Calculated properties

O₅P₂ (space group C2/c) | DFT (r2SCAN) | volume 9.5 Å^3/atom [measured: O5P2 (Pnma): volume = 11.50 Å³/atom (233 K, diffraction)]
Al₂InO₆Sc (space group Pmc2₁) | DFT (r2SCAN) | r2SCAN-calculated ε_inf 4.03
Ag₅AuBiCs₁₂Se₂Ta₅Te₂₂ (space group C2) | r2SCAN+rVV10 | bulk modulus B 15 GPa
CaN₂SiTi₃ (space group P4/nmm) | DFT (r2SCAN) | formation energy -1.36 eV per atom
BaNiO2 (space group Cmcm), (111) surface, no spin | r2SCAN+rVV10 | surface energy per unit area 1.34 J/m^2
(310)-oriented Al₃P₂Sb surface (space group Cmc2₁) | r2SCAN+rVV10 | surface energy per unit area 0.89 J/m^2
La₄Mg₃O₁₈W₃ (space group P1̄), cadmium substituting for lanthanum | the study of a defect (r2SCAN, against HSE06's band edges, with one trapped carrier's self-interaction removed) | E_form (mid-gap Fermi level, growth conditions favoring the defect) 0.60 eV
Ge₃Ni₆Sb (space group Amm2) | DFT (r2SCAN) | bulk modulus B 164 GPa
Sb₂₂Te₃ (space group R3) | r2SCAN+D4 | bulk modulus B 34 GPa
La₂Pb₃Rh₄ (space group Cmce) | r2SCAN+rVV10 | density 11.30 g/cm³ | decomposition energy (negative if stable) 7 meV atom⁻¹ | E_coh 5.14 eV per atom | DOS(EF) 0.58 per eV per atom
In7SnCAs7S32 (space group P1) | r2SCAN+rVV10 | magnetization M 0.00 μB/atom
Al₈Ni₇Sr (space group R3m), compare: mixture | LDA against the same mixture relaxed again | ΔE_LDA vs. competing-phase mixture 46 meV atom⁻¹